## monoclinic Y4Bi2NbSbO14 (C2/m, #12)
DFT (PBE) results
remark: doubtful
orientationally averaged effective hole mass (harmonic average): 2.124 m_e

## triclinic Cu2Al5 (P-1, #2)
DFT-LDA results
N(E) within ~0.2 eV of EF: 0.323 states/eV per atom

## rhombohedral Sn3GeTe4 (R3m, #160)
DFT (PBEsol) results
formation energy per atom: -0.23 eV atom⁻¹

## orthorhombic BC2N(110) (P2221, #17), 12.8 Å film
DFT (PBE) results
remark: doubtful: it includes the strain energy of another functional's geometry
surface formation energy: 3.04 J/m²

## rhombohedral Y2PtPdBi2 (R3m, #160)
DFT (PBEsol) results
remark: without LO-TO splitting
maximum zone-center phonon frequency (no LO-TO splitting): 180 cm-1

## alpha-cristobalite SiO2 (P41212)
HSEsol results
calculated min. direct gap: 7.285 eV
observed: SiO2 (P42/mnm): optical gap 8.75 eV (single crystal, 290 K, optical absorption threshold)

## defect chalcopyrite CdAl2Te4 (I-4, #82), neutral Al-on-Cd antisite defect (AlCd), 35-atom cell, from the pure elements
MACE-MPA-0 (machine-learned potential) results
formation energy E_f: 0.45 eV

## MoSSe (R3m), Br substituting for S, under -3% of biaxial strain in the (0001) plane (on the ordered crystal's own axes), 1 in 12
PBE+D3(BJ) results
ΔE_sub: 1.51 eV